DFT results

When CdI2-type vanadium diiodide (-3% uniaxial strain along [1-100]) is calculated with r2SCAN+D3(BJ), the average volume per atom is 31.8 Å3/atom. We ran PET-MAD-S 1.6 (machine-learned potential) on K₂RbAgOI₂ in I4mm and found that its average volume per atom is 34.4 Å3/atom. We ran PBEsol on ordered Hf₀.₂₅Zr₀.₇₅O₂ in C222 and found that its average volume per atom is 14.1 Å3/atom. When ordered In₀.₅Ga₀.₅N in R3̄m (-0.8% biaxial strain in the (10-10) plane) is calculated with PBEsol, the average volume per atom is 10.8 Å3/atom. When ordered W₀.₅Mo₀.₅Si₂ in P4/mmm is calculated with LDA, the average volume per atom is 13.1 Å3/atom. We ran PBEsol on ErMg₂ in Fd3̄m and found that its average volume per atom is 26.0 Å3/atom. Measurements on ErMg2 (P63/mmc) find a volume of 25.20 Å³/atom (diffraction). When α-germanium monosulfide (-1.6% uniaxial strain along [001]) is calculated with r2SCAN+rVV10, the average volume per atom is 20.9 Å3/atom. Experiment gives unstrained GeS (Pnma) a volume of 20.48 Å³/atom (diffraction). We ran PBEsol on MgHgTe2 in I-42d (at 1 GPa) and found that its average volume per atom is 33.1 Å3/atom.